Calculated properties

At the DFT-r2SCAN level, K2NaAsBr2Cl4 (I4/mmm) shows an average volume per atom of 29.2 A^3/atom.
At the DFT-r2SCAN level, Ru<sub>4</sub>ZrTi<sub>3</sub> (Pmmm) (at the lattice parameters of Ti<sub>3</sub>NbRu<sub>4</sub>) shows an average nearest-neighbor distance ⟨d<sub>NN</sub>⟩ of 2.632 Å and a mean distance d<sub>avg</sub> of the 8 nearest atoms from the Zr site of 2.711 Å.
According to WC, Ga<sub>4</sub>P<sub>3</sub>Sb (P3m1) has a formation enthalpy of -0.25 eV/atom.
At the DFT-PBEsol level, thortveitite-type In<sub>2</sub>Ge<sub>2</sub>O<sub>7</sub> (C2/m) (+1.5% biaxial strain parallel to (001), zero out-of-plane strain) shows an average ε<sub>∞</sub> of 4.090 and a long-wavelength index of refraction (isotropic average) of 2.022.
At the DFT-HSE06 level, InVHfN (P-3m1) (at the lattice parameters of HfTiInN) shows a density of electronic states g(E) within roughly 0.2 eV on either side of the Fermi level of 0.324 states/eV per atom.
According to r²SCAN+SOC, monoclinic InAl$_{3}$BiAs$_{3}$ (Pm, #6) has an electron effective mass m* of 0.08 m₀.
According to DFT-HSE06, Cu<sub>6</sub>TiIr (P4/mmm) has a theoretical band gap E<sub>g</sub> of 0.00 eV.
At the DFT-HSE06 level, Ba2HfS2Se2 (I4/mmm) (+2.4% biaxial strain in the (001) plane) shows a theoretical min. direct gap of 1.554 eV, an E<sub>strain</sub> of 13.20 meV atom⁻¹ and an average in-plane stress (tensile positive) of 2.885 GPa.
According to DFT-PBEsol, Zr3C2N (P-3m1) (remark: without LO-TO splitting) has a highest Γ-point phonon frequency of 628 cm-1.
At the EAM (force field) level, Pt<sub>5</sub>Mg (Cmmm) (-0.75% [100] uniaxial strain) shows a minimum optical phonon frequency ω<sub>min</sub> at the Γ point (imaginary modes negative) of 83.79 cm-1.
At the HISS level, body-centered tetragonal In (biaxial ε<sub>∥</sub> = +1.5%, (100) plane) shows a theoretical band gap E<sub>g</sub> of 0.00 eV. As measured, unstrained In (I4/mmm) has a band gap of 0 eV (a metal, no gap).
According to OFR2, PtNiS4 (P2/m) has a density of electronic states g(E) within roughly 0.2 eV on either side of the Fermi level of 0.282 states/eV per atom.
According to DFT-r2SCAN, AlGa<sub>2</sub>Hf (I4/mmm) has a formation enthalpy of -0.38 eV/atom.
At the MACE-MPA-0 (machine-learned potential) level, Ga<sub>2</sub>Zr<sub>3</sub>Ti (Fmm2) (remark: without LO-TO splitting) shows a highest Γ-point phonon frequency of 171 cm-1.
At the DFT-PBEsol level, AgMgCl<sub>3</sub> (P-31m) (remark: without LO-TO splitting) shows a highest Γ-point phonon frequency of 301 cm-1.
At the HSEsol level, HgLiRbF<sub>6</sub> (P312) (at the lattice parameters of KLiHgF<sub>6</sub>) shows a density of electronic states g(E) within roughly 0.2 eV on either side of the Fermi level of 0.857 states/eV per atom.
According to PET-OMat-S (machine-learned potential), YbRb<sub>2</sub>Cl<sub>4</sub> (I4/mmm) (remark: without LO-TO splitting) has a highest Γ-point phonon frequency of 263 cm-1.
According to DFT-PBEsol, RuScBa<sub>2</sub>O<sub>6</sub> (Fm-3m) (remark: not the ground state; without LO-TO splitting) has a highest Γ-point phonon frequency of 754 cm-1.
At the r²SCAN+rVV10 level, CdFeRhSc (F-43m) shows an average volume per atom of 16.2 A^3/atom.
At the DFT-PBEsol level, CdMg<sub>2</sub>TeO<sub>6</sub> (R3) shows a Debye temperature from elastic wave velocities of 471.4 K.
At the DFT-HSE06 level, ZnPtSrSi<sub>2</sub> (F222) shows a density of electronic states g(E) within roughly 0.4 eV on either side of the Fermi level of 0.282 states/eV per atom.
At the DFT-PBEsol level, Ti<sub>3</sub>Si (Pmmn) shows an electron-phonon interaction constant lambda of 0.400 and a 300 K electron mean free path of 3.275 nm.
At the DSH level, Bi<sub>2</sub>STeCl<sub>2</sub> (P3m1) (+2% [0001] uniaxial strain) shows a theoretical band gap E<sub>g</sub> of 1.90 eV.
According to MACE-MPA-0 (machine-learned potential), CaAg<sub>2</sub>SiTe<sub>4</sub> (I-42m) has an incompressibility of 33 GPa.